## Ta3NbO10 [Pm, monoclinic], (001) plane strained biaxially by +1.6%
LDA results
average volume per atom: 13.8 Å3/atom

## D019 Fe3Ge [P63/mmc, hexagonal]
GGA-PBEsol results
average volume per atom: 11.6 Å3/atom
measured: volume 12.21 Å³/atom (diffraction)

## Mg5CdO6 [P2/m]
GGA-PBE results
average volume per atom: 10.3 Å3/atom

## SiGe7 [P-43m], -2% biaxial strain in the (110) plane
MACE-MPA-0 (machine-learned potential) results
average volume per atom: 22.3 Å3/atom

## Ag2NiSn [Pmm2, orthorhombic], (001) plane strained biaxially by +4.5%
GGA-PBEsol results
average volume per atom: 16.7 Å3/atom

## fluorite-type CoSi2 [Fm-3m]
WC results
average volume per atom: 12.7 Å3/atom
measured: volume 12.87 Å³/atom (diffraction)

## YNbO4 [P21], at 1.5 GPa
SevenNet-0 (machine-learned potential) results
average volume per atom: 12.4 Å3/atom
measured: YNbO4 (C2/c) at ambient pressure: volume 12.22 Å³/atom (diffraction)

## Y3Sc4N7 [Cm, monoclinic], (001) plane strained biaxially by -2%
GGA-PBE results
average volume per atom: 12.5 Å3/atom